Computed values

When beta-tungsten disilicide (+1.6% uniaxial strain along [11-20]) is calculated with GGA-PBEsol, the lowest optical phonon at the zone centre (negative if imaginary) is 151.6 cm⁻¹.
When hexagonal Mn3Sn is calculated with r2SCAN+rVV10, the net magnetic moment is 2.76 μB per atom.
We ran PET-OMAD-S (machine-learned potential) on Cu2ZnSnS4 [P-42m] (-1.2% biaxial strain in the (001) plane) and found that its energy relative to the unstrained cell is 1.377 meV/atom and its mean in-plane stress, positive in tension is -0.956 GPa.
When Al4SbBi3 [P-43m, No. 215] is calculated with rSCAN, the volume is 31.6 Å³ per atom.
When Ruddlesden–Popper Sr3Ti2O7 [I4/mmm] is calculated with r²SCAN (remark: doubtful: two programs disagree under PBEsol), the static dielectric constant is 129.3. In the lab, it shows a static permittivity of 57.9 (Ruddlesden-Popper n=2, ceramic, 300 K, dielectric measurement).
We ran PET-OMAD-S+D3(BJ) (machine-learned potential) on RbScPH [P63mc, No. 186] and found that its lowest optical phonon at the zone centre (negative if imaginary) is 57.15 cm⁻¹.
We ran evGW0@r2SCAN on Ruddlesden-Popper barium orthostannate [I4/mmm, No. 139] (+3% uniaxial strain along [100]) and found that its computed band gap is 4.68 eV.
We ran r²SCAN on BaTiMnBi2O [Pmmm, No. 47] (remark: doubtful) and found that its density is 7.679 g/cm³, its mean distance to the nearest neighbour is 2.588 Å, its lattice constant a is 3.953 Å, its lattice constant c is 8.267 Å and its mean distance from the Bi site to its 4 nearest neighbours is 2.948 Å.
When AuNCO [Cmcm, No. 63] (on the lattice of AgNCO) is calculated with GW (G0W0 from PBE), the computed band gap is 1.66 eV.
We ran r2SCAN+D3(BJ)-ATM on Al4TiGeO10 [Amm2, No. 38] and found that its volume is 9.9 Å³ per atom.
When In4NSbAs2 [Pm, No. 6] is calculated with rMS-RPBEl, the density of states within about 0.4 eV of the Fermi level is 0.126 states/eV per atom.
When TiRh3 [Pm-3m] (-3% uniaxial strain along [001]) is calculated with rSCAN, the volume is 13.8 Å³ per atom. Experimentally, unstrained TiRh3 (Pm-3m) has a volume of 13.96 Å³/atom (diffraction).